InAlSc₄N₆ [Cmmm] by DFT (PBE) => atomic volume 11.3 Å³ per atom
HfSeTe [P3m1] by PBE+D3(BJ) => atomic volume 26.5 Å³ per atom
In2GaAsSb2 [Imm2] by DFT (PBE) => atomic volume 31.9 Å³ per atom
Zn₂PBr [R3m] by PBE+D3(BJ) => atomic volume 23.3 Å³ per atom
S [P3₂21] by revPBE+D3(BJ) => atomic volume 22.1 Å³ per atom; vs measured: S (Fddd): volume = 25.78 Å³/atom (diffraction)
GaIn₂N₃ [Cm] by PET-OMat-S (machine-learned potential) => atomic volume 14.5 Å³ per atom
Sb₄S₃Se₃ [P2/m] by PBE+D3(BJ) => atomic volume 25.7 Å³ per atom
Zr₃HfCu₂ [Cm] by DFT (PBEsol) => atomic volume 18.6 Å³ per atom
YMg₄RbSb₄ [P2/m] by SevenNet-l3i5 (machine-learned potential) => atomic volume 30.4 Å³ per atom
AuLaO₂ [R3̄m] by SevenNet-0 (machine-learned potential) => atomic volume 19.7 Å³ per atom
VO2 [Pnma] by PET-OMat-S (machine-learned potential) (remark: doubtful: it relaxed to a cell whose proportions differ from the given one's by over 8%) => atomic volume 16.6 Å³ per atom; vs measured: VO2 (P21/c): volume = 9.79 Å³/atom (diffraction)
zinc-blende SiGe by DFT (PBE) => atomic volume 21.9 Å³ per atom
B3 ZnO by DFT (PBE) => atomic volume 12.4 Å³ per atom; vs measured: ZnO (P63mc): volume = 11.90 Å³/atom (298 K, diffraction)
VTiO₄ [Pmn2₁] by DFT (PBEsol) => atomic volume 16.0 Å³ per atom
zinc-blende ZnSe [F-43m] by DFT (PBE) => atomic volume 23.6 Å³ per atom; vs measured: volume = 22.76 Å³/atom (diffraction)
Pb4SnTeS4 [Cm] by MACE-MPA-0 (machine-learned potential) => atomic volume 28.7 Å³ per atom
Al₆SbP₂As₃ [P31m] by DFT (PBEsol) => atomic volume 22.9 Å³ per atom
Zn2CdHg3Te6 [Cm] by DFT-LDA => atomic volume 31.6 Å³ per atom
beta-quartz GeO2 [P6222] by rigid-ion Morse (force field) => atomic volume 17.1 Å³ per atom; vs measured: GeO2 (P42/mnm): volume = 9.21 Å³/atom (diffraction)
BNbO₄ [I4₁/amd] by DFT (PBE) => atomic volume 9.1 Å³ per atom; vs measured: volume = 8.81 Å³/atom (diffraction)
Sn₄Se₃S [Pm3̄m] by PET-OMat-S (machine-learned potential) => atomic volume 27.1 Å³ per atom
AlIn2Ga3As6 [P31m] by DFT-LDA => atomic volume 24.2 Å³ per atom
Ga₄SbP₃ [P4̄3m] by PBE+D3 => atomic volume 22.7 Å³ per atom
PdNi₂Pt₂ [Cm] by PET-OMat-S (machine-learned potential) => atomic volume 13.8 Å³ per atom